Computed values

Calculations on a substitutional iridium impurity at the tungsten site in tungstic oxide (WO₃) [P-42₁m, no. 113] (substituted fraction x = 1/8) with SCAN+rVV10 yield a calculated widest gap near the Fermi level of 0.584 eV and a calculated gap between filled and empty levels of 0.200 eV. Experimentally, undoped WO3 (phase not stated) has a band gap of 2.8 eV (orthorhombic).
Calculations on Ba substituting for Rb in RbBeCl3 [C2/m] (1 in 6) with r²SCAN yield a calculated widest gap near the Fermi level of 5.652 eV and a calculated gap between filled and empty levels of 0.184 eV.
Calculations on B substituting for C (site 3 of 3) in Si3C [R3] (1 in 12) with DD-r²SCANH yield a calculated widest gap near the Fermi level of 0.616 eV and a largest spin moment on one atom of 0.064 μB.
Calculations on Mg substituting for Cd (next to 3 S and 1 Se) in Cd2Zn3SSe4 [R3m] (1 in 8) with DFT-LDA yield a calculated widest gap near the Fermi level of 0.604 eV and a calculated gap between filled and empty levels of 0.604 eV.
Calculations on In substituting for Zn (next to 4 Te) in HgZnSeTe [P-4m2] (1 in 8) with HSE yield a calculated widest gap near the Fermi level of 0.552 eV and a calculated gap between filled and empty levels of 0.000 eV.
Calculations on Ga4Al4As7Sb [Cm] with HSE yield a calculated widest gap near the Fermi level of 1.374 eV and a calculated gap between filled and empty levels of 1.374 eV.
Calculations on a substitutional chlorine impurity at the sulfur site (next to 4 Cd) in Cd4 Mg1 S2 Se3 [Cm, no. 8] (substituted fraction x = 1/6) with HSE yield a calculated widest gap near the Fermi level of 1.411 eV and a calculated gap between filled and empty levels of 0.000 eV.
With DFT-LDA, we obtain for Sb substituting for Sn in Pb2SnSe2Te [P3m1] (1 in 4) a calculated widest gap near the Fermi level of 0.247 eV and a calculated gap between filled and empty levels of 0.000 eV.
Calculations on a substitutional iron impurity at the magnesium site in chalcopyrite magnesium silicon arsenide (substituted fraction x = 1/10) with r²SCAN yield a calculated widest gap near the Fermi level of 0.898 eV and a calculated gap between filled and empty levels of 0.898 eV. In the lab, undoped MgSiAs2 (I-42d) shows an optical gap of 1.83 eV (at an unstated temperature).
Calculations on Na3MgHP2O8 [P-1] with r²SCAN yield a calculated widest gap near the Fermi level of 5.838 eV and a calculated gap between filled and empty levels of 5.838 eV.
With HSE, we obtain for a neutral boron antisite on the gallium site in Al1 B1 Ga1 P3 [P3m1, no. 156] (54-atom supercell) a calculated widest gap near the Fermi level of 1.685 eV and a calculated gap between filled and empty levels of 1.685 eV.
With MGGAC, we obtain for Na substituting for Sr in SrCa3O4 [Pm-3m] (1 in 4) a calculated widest gap near the Fermi level of 4.377 eV and a calculated gap between filled and empty levels of 0.000 eV.